Simulation summary

crystal, symmetry, system, method, remark, top zone-centre optical mode [cm^-1], expt.
B1 CrN, -, -, LDA, not the ground state; without LO-TO splitting, 322, "CrN (Fm-3m): highest zone-centre phonon 403 cm⁻¹ (film, 300 K, far-infrared ellipsometry)"
HfSiC2, P3m1, -, PET-OMat-S (machine-learned potential), without LO-TO splitting, 842, -
TiSnSe4, -, "sheet, +0.75% equibiaxial in-plane strain", LDA, without LO-TO splitting, 268, -
CdMnS2, P3m1, -, PBE, not the ground state; without LO-TO splitting, 290, -
Rh2NiCu, Cm, -, PET-OMat-S (machine-learned potential), without LO-TO splitting, 265, -
PbWO4, I41/amd, -, r2SCAN, without LO-TO splitting, 954, "PbWO4 (scheelite, I41/a): highest zone-centre phonon 905 cm⁻¹ (single crystal, Raman, Ag mode)"
InP, -, uniaxial strain ε = -1.5% along [110], GFN1-xTB (tight binding), without LO-TO splitting, 337, "unstrained InP (zincblende, F-43m): highest zone-centre phonon 308.2 cm⁻¹ (4.2 K, quoted from earlier work)"
InSbSe2Te, R3m, on the lattice of BiSbSe2Te, LDA, without LO-TO splitting, 182, -
Ti2Si3C5, P3m1, at 20 GPa, PBEsol, without LO-TO splitting, 938, -
K2Se3, Cmc21, -3% equibiaxial strain in (010), CHGNet 0.3.0 (machine-learned potential), doubtful: it relaxed to a cell whose proportions differ from the given one's by over 8%; without LO-TO splitting, 168, -
hcp Sc, P63/mmc, -, MACE-MPA-0 (machine-learned potential), without LO-TO splitting, 224, highest zone-centre phonon 230.5 cm⁻¹ (inelastic neutron scattering)
Rb2PdTe2, Immm, +3% equibiaxial strain in (001), PET-OMat-S (machine-learned potential), without LO-TO splitting, 175, -